First-principles data

## LiGaCl4 in C2/m, No. 12, sheet, thickness 1 layer
PBE+D3(BJ) results
energy of cleavage: 0.20 J m-2

## Sc2GaN3(10-10) in P-3m1, No. 164, t_film = 10.8 Å
GGA-PBE results
EA: 3.21 eV

## ordered AlP0.5As0.25Sb0.25 in R3m, No. 160
PET-MAD-S 1.6 (machine-learned potential) results
Voigt–Reuss–Hill shear modulus: 38.06 GPa
VRH-averaged elastic modulus E: 96.16 GPa
C11: 121.7 GPa
C12: 42.00 GPa
C13: 35.15 GPa
C33: 142.4 GPa

## ordered Ga0.5Al0.5Sb(010) in Pmc21, No. 26, t_film = 7.5 Å
HSE06@PBE results
EA: 3.68 eV

## marcasite FeTe2 in Pnnm
r²SCAN results
V/N: 21.2 Å^3/atom
measured: volume = 21.44 Å³/atom (diffraction)

## ZrSi2 in Cmcm, No. 63, neutral V_{Zr}, 30-atom cell, Si-rich growth conditions
WC results
remark: doubtful: it includes the strain energy of another functional's geometry
formation energy E_f: 1.78 eV

## SrHfZn4Sb4 in P2/m, In substituting for Zn (7-fold site), 25% In
GGA-PBE results
N(E) within ~0.4 eV of E_F: 0.386 states/eV per atom

## GeSiO4 in I-4, neutral Cu interstitial, under -2% of biaxial strain in the (001) plane, 30-atom cell
GGA-PBEsol results
calculated largest gap near E_F: 0.938 eV
calculated electronic gap between occupied and empty levels: 0.000 eV

## NaCl-type InP(001), t_film = 16.4 Å
GGA-PBEsol results
work function: 4.66 eV
measured: InP (zincblende, F-43m): work function = 4.65 eV

## ordered Ga0.2Al0.8P0.4Sb0.6(11-20) in R3m, No. 160, t_film = 6.2 Å
GGA-PBEsol results
surface energy per unit area: 0.66 J m-2

## GaAl5N6(10-10) in P31m, No. 157, t_film = 14.1 Å
WC results
remark: doubtful: it includes the strain energy of another functional's geometry
surface energy per unit area: 2.60 J m-2

## rock-salt CsCl(001) in Fm-3m, No. 225, t_film = 13.8 Å
HSE06 results
calculated band gap: 5.85 eV
measured: bulk CsCl (CsCl type, Pm-3m): band gap = 8.3 eV (mostly low-temperature values)